According to PET-OMat-S (machine-learned potential), MnRuPt2Ni4 (Pmm2, No. 25) (remark: without LO-TO splitting) has a top zone-centre optical mode of 246 cm⁻¹.
According to PET-OMat-S (machine-learned potential), Na2Ni3P2Cl2 (C2/c, No. 15) (remark: without LO-TO splitting) has a top zone-centre optical mode of 424 cm⁻¹.
At the PET-OMAD-S (machine-learned potential) level, WPdGe (P4/nmm, No. 129) (remark: without LO-TO splitting) shows a top zone-centre optical mode of 234 cm⁻¹.
When unstrained GaS (layered hexagonal, P63/mmc) is measured, the highest zone-centre phonon is 359 cm⁻¹ (Raman spectroscopy). According to DFT-LDA, β-GaS (-1.5% biaxial strain in the (0001) plane) (remark: without LO-TO splitting) has a top zone-centre optical mode of 379 cm⁻¹.
According to GGA-PBEsol, Os (P63/mmc) (-2% uniaxial strain along [11-20]) (remark: without LO-TO splitting) has a top zone-centre optical mode of 220 cm⁻¹.
At the SevenNet-l3i5+D3(BJ) (machine-learned potential) level, Ba2HgB2O6 (R-3m) (remark: without LO-TO splitting) shows a top zone-centre optical mode of 1160 cm⁻¹.
At the rigid-ion Morse (force field) level, MgNi2O3 (P-3m1, No. 164) (-1% biaxial strain in the (0001) plane) (remark: without LO-TO splitting) shows a top zone-centre optical mode of 725 cm⁻¹.
Measurements on MoS2 (P63/mmc) at ambient pressure find a highest zone-centre phonon of 470 cm⁻¹ (300 K, infrared reflectivity). At the PBE+D3(BJ) level, 3R-MoS2 (R3m, No. 160) (at 2 GPa) (remark: without LO-TO splitting) shows a top zone-centre optical mode of 467 cm⁻¹.